compound  symmetry  system  method  remark  atomic volume [Å³ per atom]  lab value
Rb2WCl6  Fm-3m  -  PET-OMat-S (machine-learned potential)  -  30.1  volume = 27.42 Å³/atom (293 K, diffraction)
Ni2HgSi  P4/mmm  at 12 GPa  PET-OMat-S (machine-learned potential)  -  12.5  -
zinc-blende Si0.5Ge0.5  -  biaxially strained by -0.8% in the (001) plane  GFN1-xTB (tight binding)  -  23.0  -
Ga3AlN3As  P3m1  -  vdW-DF-C09  -  13.8  -
W6IrPt  P4/mmm  -  MACE-MPA-0 (machine-learned potential)  -  15.6  -
Fe3Co  Cmmm  +0.8% uniaxial deformation along [100]  MEAM (force field)  -  11.6  -
ordered Mg0.5Zn0.5O  Amm2  -  MACE-MPA-0 (machine-learned potential)  -  9.9  -
TaW4Mo3  Cmmm  -  DFT-r2SCAN  -  16.1  -
CdZn2Te3  I-4m2  -  DFT (LDA)  -  28.6  -
zinc germanium nitride  P-6m2  -  PBE+D3(BJ)  -  12.9  ZnGeN2 (Pna21): volume = 11.40 Å³/atom (diffraction)
Ca2Cu3O5  Immm  -  DFT-PBE  -  11.7  -
SrNbO3  I4/mcm  at 2.5 GPa  DFT-PBEsol  -  12.7  SrNbO3 (Pnma) at ambient pressure: volume = 13.07 Å³/atom (diffraction)
titanium disilicide  Fm-3m  -  DFT-PBE  -  17.7  TiSi2 (Fddd): volume = 14.14 Å³/atom (diffraction)
K2RbBiF6  Fm-3m  -  DFT-PBEsol  -  22.7  -
Al2NP  P-4m2  -  MACE-MPA-0 (machine-learned potential)  -  14.8  -
GeSi3C3Sn  P3m1  under 6 GPa  GFN1-xTB (tight binding)  -  13.5  -
AgPbF6  P-1  -  DFT-PBE  -  17.9  -
MgCdSiGeO6  R3  biaxially strained by +2.25% in the (0001) plane  MACE-MPA-0 (machine-learned potential)  -  10.7  -
hexagonal FeNiGe  -  -  DFT (LDA)  doubtful  11.2  -
AgCu2Ga  P4/mmm  biaxially strained by +3% in the (001) plane  MACE-MPA-0 (machine-learned potential)  doubtful: it relaxed to a cell whose proportions differ from the given one's by over 8%  14.6  -
Pt3PdFe3  R3  -  DFT-PBEsol  -  13.7  -
ordered Cd0.5Zn0.5S  R3m  -  MACE-MPA-0 (machine-learned potential)  -  23.1  -
SnGeSeTe  Pmm2  biaxially strained by +0.75% in the (001) plane  DFT (LDA)  -  27.1  -
Zr2Mo2InTe8  Imm2  -0.5% biaxial strain in the (001) plane  MACE-MPA-0 (machine-learned potential)  -  28.6  -